DFT (PBE) run on (111)-oriented Cs2SnI6 double perovskite surface, 20.9 Å thick layer finished: CBM depth below vacuum = 5.3 eV
HSE06@PBE run on monoclinic ordered WS0.25Se1.75 (Cm, No. 8), two-dimensional (2D) nanosheet, 1-layer (remark: doubtful) finished: CBM depth below vacuum = 3.1 eV
DFT (PBE) run on (11-20)-oriented rhombohedral NaLaOSe surface (R3m, No. 160), 12.0 Å thick layer finished: CBM depth below vacuum = 2.3 eV
PBE+D3(BJ) run on rock-salt CaO (Fm-3m), (110) surface, 6.8 Å film finished: CBM depth below vacuum = 1.5 eV; vs lab value: CaO (Fm-3m): electron affinity = 0.8 eV (approximate)
HSE06@PBE run on (11-20)-oriented rhombohedral ordered Mg0.5Hg0.5S surface (R3m, No. 160), 4.1 Å thick layer finished: CBM depth below vacuum = 3.2 eV
TPSS run on (11-20)-oriented CuPt-ordered GaP0.5As0.5 surface, 11.8 Å thick layer finished: CBM depth below vacuum = 4.0 eV
LAK run on CdSnO3 (C2/m), (001) surface, 21.1 Å film finished: CBM depth below vacuum = 5.8 eV
PBE+D3(BJ) run on GeAsSe, neutral selenium vacancy defect (VSe) in a sheet, 24-atom simulation cell (remark: doubtful) finished: CBM depth below vacuum = 4.2 eV
HSE06 hybrid DFT run on (100)-oriented orthorhombic Ga3AsSb2 surface (Imm2, No. 44), 8.6 Å thick layer finished: CBM depth below vacuum = 3.7 eV
DFT-LDA run on 2H-WS2 (P63/mmc, No. 194), two-dimensional (2D) nanosheet, 3L finished: CBM depth below vacuum = 4.2 eV; vs lab value: WS2 (R3m): electron affinity = 3.62 eV (film, 1 layer, inverse photoemission with UPS)
DFT (PBE) run on (10-10)-oriented wurtzite GaN surface (P63mc, No. 186), 8.4 Å thick layer finished: CBM depth below vacuum = 4.2 eV; vs lab value: electron affinity = 4.06 eV ((10-10) face, scanning tunnelling spectroscopy in vacuum)
HSE06+D3(BJ) run on (111)-oriented antifluorite Mg2Ge surface (Fm-3m, No. 225), 18.4 Å thick layer finished: CBM depth below vacuum = 2.7 eV